monoclinic BaBiO3 (C2/m) was studied in r2SCAN, where its lattice parameter a equals 10.64 Å, its b lattice parameter equals 6.150 Å, its lattice constant c equals 6.207 Å, its ρ_calc equals 7.903 g/cc, its average nearest-neighbor distance equals 2.259 Å and its β angle of the conventional unit cell equals 125.3 deg. In the lab, it shows a = 6.182, b = 6.136, c = 8.663 Å (monoclinic distorted perovskite, ceramic, 300 K, X-ray powder diffraction, on the paper's own axes). In the lab, BaBiO3 (orthorhombic) shows a density of 7.88 g/cm³.

Within SevenNet-l3i5 (machine-learned potential), InAlN2 (indium aluminum nitride) (P3m1) (uniaxial [0001] strain of +1%) is found to have a volume of 13.4 Å3/atom.

HgZnSe2 (P63mc) was studied in Stillinger-Weber (force field), where its B_0 equals 59 GPa.

Within r2SCAN, LuCuSSe (I41md) is found to have a volume of 20.4 Å3/atom.

Within revTPSS, InGa4PSb4 (R3m) ((10-10) plane strained biaxially by +3%) is found to have a density of states within about 0.2 eV of the Fermi energy of 0.076 states/eV per atom.

Within PET-OMat-S (machine-learned potential), CuInAsCl (I212121) is found to have a minimum optical phonon frequency ω_min at the Γ point (imaginary modes negative) of 27.32 cm-1.

Within PBEsol, Pb3Si5 (lead silicide) (Amm2) (in the Sn3Si5 lattice) is found to have an average nearest-neighbor distance of 2.447 Å and a Pb-site bond length averaged over the 4 nearest neighbours of 2.656 Å.

Within PBEsol, BaFe2P2Cl2 (C2/m) is found to have a largest local spin magnetic moment μ_spin of 1.329 μ_B.

the Fe-Co-Ni compound Fe2CoNi (P4/mmm) ((001) plane strained biaxially by -0.5%) was studied in PW91, where its net magnetic moment μ equals 1.87 Bohr magnetons per atom.

Within PBE0@PBE, AlTaO4 (aluminum tantalum oxide) (C2/m) (P-1 ordering, 65% unlike pairs) is found to have a theoretical E_gap of 6.00 eV.

SrPbTi2O6 (strontium lead titanium oxide) (Pmm2) was studied in MACE-MPA-0 (machine-learned potential), where its B_0 equals 80 GPa.

Hf3TiO8 (hafnium titanium oxide) (P2/m) (+1% (100) biaxial strain, out-of-plane dimension fixed) was studied in PBE, where its average nearest-neighbor distance equals 2.060 Å, its minimum first-shell distance around Ti equals 1.981 Å and its longest center-to-vertex distance in the Ti coordination polyhedron equals 2.045 Å.

Within revPBE, Sc4AlN5 (scandium aluminum nitride) (I4/mmm) is found to have a formation enthalpy of -1.77 eV/atom.

Within PBEsol, the Fe-Co-Ni compound Fe3Co2Ni7 (Amm2) (uniaxial [001] strain of +2%, laterally clamped) is found to have a net magnetic moment μ of 1.31 Bohr magnetons per atom.

Al8O8TeSe3 (C2/m) (at 5 GPa) was studied in PBEsol, where its lattice parameter a equals 9.992 Å, its b lattice parameter equals 9.994 Å, its lattice constant c equals 6.433 Å, its ρ_calc equals 3.982 g/cc, its average nearest-neighbor distance equals 1.968 Å and its minimum first-shell distance around O equals 1.889 Å.

Within LDA, Sn2F3I (Cmcm) (+1% uniaxial strain along [100]) is found to have a hole effective mass (harmonic mean over directions) of 0.569 m0, an energy difference ΔE with respect to the unstrained lattice of 0.520 meV atom⁻¹ and an axial stress under uniaxial loading (tensile positive) of 0.805 GPa.